Computed values

Formula & Space group & System & experiment & Method & Remark & Theoretical smallest direct gap [eV] \\
\hline
Bi₂ScAlO₆ & R3̄ & - & - & LDA & - & 2.654 \\
ScHf₂NbO₈ & I4̄ & - & - & TPSSh & - & 4.568 \\
AlBiO₄ & Cmmm & - & - & HSE12 & - & 1.857 \\
BeGaAlTe₄ & I4̄ & under biaxial strain of +0.8% in the (001) plane & - & GW (G₀W₀@PBEsol) & - & 2.438 \\
Te & P3₁21 & +1% [0001] uniaxial strain, lateral dimensions fixed & unstrained Te (hexagonal, P3121): band gap 0.34 eV & GW (G₀W₀@r2SCAN) & - & 1.019 \\
CaTiO₃ & R3c & - & CaTiO3 (orthorhombic perovskite, Pnma): smallest direct gap 3.5 eV (Gamma-Gamma, approximate) & GW (G₀W₀@HSE06) & - & 5.090 \\
Zn6S3Se2Te & P31m & - & - & M06-2X & - & 4.939 \\
LiHfPtIn & F-43m & on the lattice of LiHfPtAl & - & PBEsol & - & 2.119 \\
Cu₂CdI₄ & I4̄2m & - & - & HSE06 & - & 2.683 \\
MoN₂ & P6₃/mmc & +2.4% [112̄0] uniaxial strain, lateral dimensions fixed & - & r²SCAN & - & 1.201 \\
SrO2 & C2/c & at 10 GPa & - & DD-RSH-CAM & - & 6.525 \\
ScAl3N4 & Amm2 & -2.4% uniaxial strain along [010], other dimensions held & - & DD-r2SCANH & - & 5.070 \\
InAl₄P₄Sb & R3m & - & - & M08-HX & - & 3.749 \\
LiH₄WNS₄ & I4̄ & - & - & DD-PBE0+SOC & - & 3.456 \\
Sb₂Te₃ & P2₁/m & - & - & HISS & - & 0.758 \\
KMg₄Sb₃ & R3̄m & - & - & evGW0@r2SCAN & - & 1.811 \\
Ba₂LaBiO₆ & C2/m & - & band gap 1.6 eV (optical absorption) & HSE06 & - & 3.889 \\
Ag2ZrTeO6 & R3 & - & - & RS-DDH+SOC & - & 3.183 \\
Mg₇ZnSi₄ & P4̄3m & - & - & M08-SO & - & 1.688 \\
rutile SnO₂ & - & - & band gap 3.6 eV (rutile, single crystal) & TASK & - & 2.713 \\
PbBrI & R3̄m & under biaxial strain of +1% in the (0001) plane & - & HSE12s & - & 2.943 \\
LaTeF & R-3m & - & - & HSE06 & - & 2.179 \\
chalcopyrite CuAlSe₂ & - & - & band gap 2.7 eV (chalcopyrite, 298 K) & HSE06 & - & 2.286 \\
Sn₅S₂Te₃ & Cm & under biaxial strain of +2% in the (001) plane & - & vdW-DF2 & doubtful: it relaxed to a cell whose proportions differ from the given one's by over 8% & 0.748 \\
MgLa₂TiO₆ & C2/m & +2.4% [001] uniaxial strain, lateral dimensions fixed & - & HSE06 & - & 4.887 \\
Ca₂OTe & I4̄2d & constrained to the Cd₂OTe lattice & - & HSE06 & - & 3.254 \\
θ-Al₂O₃ & C2/m & under biaxial strain of +2% in the (001) plane & unstrained Al2O3 (sapphire, R-3c): band gap 9.0 eV & HLE17 & - & 5.568 \\
Ge4S7O & P1 & - & - & HSE06 & - & 3.280 \\
Sn₃S₂Se₄ & P3̄m1 & - & - & HSE06+D3(BJ) & - & 1.639 \\
scheelite SrWO4 & I41/a & +0.75% uniaxial strain along [110] & - & HISS & - & 6.840 \\
ScInAl₂N₄ & P4̄m2 & under biaxial strain of +1.2% in the (100) plane & - & HSE06 & - & 3.009 \\
Pb₂CdSn₂S₅ & R3̄m & (0001) biaxial strain, ε∥ = +1.5%, ε⊥ = 0 & - & HSE06 & - & 0.741 \\